MgPd6SnB (F-43m) / a learned potential, at 300 K with vibrations, on a structure that the potential relaxed and DFT didn't / mean atomic volume at T = 300 K from a machine-learned force field with lattice vibrations 14.67 Å³/atom
Cu3AsSe4 (I-42m) / isotropic Eliashberg theory in PBEsol / T_c (isotropic Migdal–Eliashberg) 0.0 K
HfZnAl (Imma) / PBEsol / ω_log 16.1 meV / twice the first moment of the Eliashberg function α²F(ω) 119 meV²
Zr₂PCl₂ (No. 166) / r2SCAN+rVV10 / ρ_calc 4.42 g/cc / energy relative to competing phases 8 meV/atom / cohesive energy E_c 5.47 eV/atom / density of states at the Fermi energy 0.27 per eV per atom
MoH₂ (No. 186) / r2SCAN / net spin moment 0.00 Bohr magnetons per atom
K3TlAl4Te8 (Cc) / r2SCAN / ΔE_f -0.86 eV/atom
MgLiSb (No. 62) / r2SCAN+rVV10 / calculated band-gap energy 1.13 eV
RbH2PO4 (P1) / HSE06 / calculated band-gap energy 6.77 eV
Cu₄K₃Se₄ (No. 12) / r2SCAN / net spin moment 0.00 Bohr magnetons per atom
NbKSiO₅ (No. 8) / r2SCAN / ρ_calc 3.50 g/cc / energy relative to competing phases 44 meV/atom / cohesive energy E_c 6.12 eV/atom
Li6TiSi2O9 (Cmc21), wavelength: 1064 / crystal optics for second-harmonic generation (r2SCAN's bands, shifted to HSE06's gap) / SHG walk-off angle (best PM direction, 1064 nm fundamental) 0.6 deg / refractive-index anisotropy at 1064 nm 0.028 / short-wavelength phase-matching limit of the SHG output 419 nm
InNa₇S₃ (No. 139) / r2SCAN+rVV10 / ρ_calc 2.41 g/cc / energy relative to competing phases 38 meV/atom / cohesive energy E_c 2.85 eV/atom / density of states at the Fermi energy 0.08 per eV per atom
gamma-WBi₂O₆ / r2SCAN, averaged at 300 K / avg. m_h* 4.34 m_0
Ba2HgBi2 (Immm) / r2SCAN+rVV10 / net spin moment 0.00 Bohr magnetons per atom
ReWZr (No. 74) / isotropic Eliashberg theory in PBEsol / T_c (isotropic Migdal–Eliashberg) 0.8 K
CdBa₂Se₃ (No. 62) / r2SCAN+rVV10 / cell volume per atom 31.2 Å³/atom [measured: volume 30.79 Å³/atom (diffraction)]
MoSrO₂N (No. 51) / r2SCAN, from the optical spectrum / plasma frequency ω_p of the free electrons 4.13 eV
Nb₄C₃ (No. 221) / PBEsol / e-ph-limited resistivity at 300 K, minimised over current direction 64.13 μΩ·cm / electrical resistivity anisotropy ratio (max/min) 1.00 / ρ_ph(77 K) from Ziman's resistivity formula 11.24 μΩ·cm / phonon-limited (1/ρ)(dρ/dT) at T = 300 K 0.38 % per K / Drude relaxation time at 300 K 4.3 fs / ħω_p (PBEsol) 4.22 eV
PbAg₄SI₄ (No. 156) / PBE0 / ΔE_f -0.42 eV/atom
CaLi₆Br₈ (No. 225) / r2SCAN / ε_∞ 3.17 / lowest zone-center optical phonon frequency 55 cm^-1 / highest Γ-point phonon frequency including LO–TO splitting 341 cm^-1
ZrInS₂ (No. 160), compare: mixture / LDA against the same mixture / ΔE_LDA vs. competing-phase mixture 32 meV/atom
AuPdSc₂ (No. 225) / r2SCAN / ΔE_f -0.88 eV/atom
SnAsPS (No. 31) / r2SCAN+rVV10 / effective mass of electrons 0.27 m_0
ScCo2Si2 (I4/mmm) / PBEsol / ρ(300 K) 16.4 μΩ·cm
PbCa₃S₄ (No. 65) / a calculation of effective masses (r2SCAN on HSE06's structure, without spin-orbit coupling) / smallest principal effective mass of holes 0.471 m_0 / hole effective mass in the heaviest direction 7.368 m_0 / VB1–VB2 splitting at the VBM 0.96 eV
TlSbS₂ (No. 11) / r2SCAN+rVV10 / ρ_calc 6.32 g/cc / cohesive energy E_c 3.23 eV/atom [measured: TlSbS2 (weissbergite, P-1): density 6.1 g/cm³ (X-ray)]
Li₂S (No. 225) / LDA / net spin moment 0.00 Bohr magnetons per atom
LiNa₂SbSe₃ (No. 198) / r2SCAN / ρ_calc 3.90 g/cc / energy relative to competing phases 37 meV/atom / cohesive energy E_c 2.96 eV/atom
Be2B3P7O24 (P2) / r2SCAN+rVV10 / net spin moment 0.00 Bohr magnetons per atom
InTe (No. 166) / r2SCAN / ρ_calc 5.35 g/cc / energy relative to competing phases -50 meV/atom / cohesive energy E_c 2.81 eV/atom [measured: InTe (I4/mcm): density 6.29 g/cm³ (298 K)]
Ag₂Ba (No. 74) / linear response in PBEsol / electron-phonon coupling constant 0.20
TlSbSe2 (P21/m) / HSE06 / calculated band-gap energy 1.02 eV [measured: TlSbSe2 (monoclinic, P21): band gap 0.82 eV (single crystal)]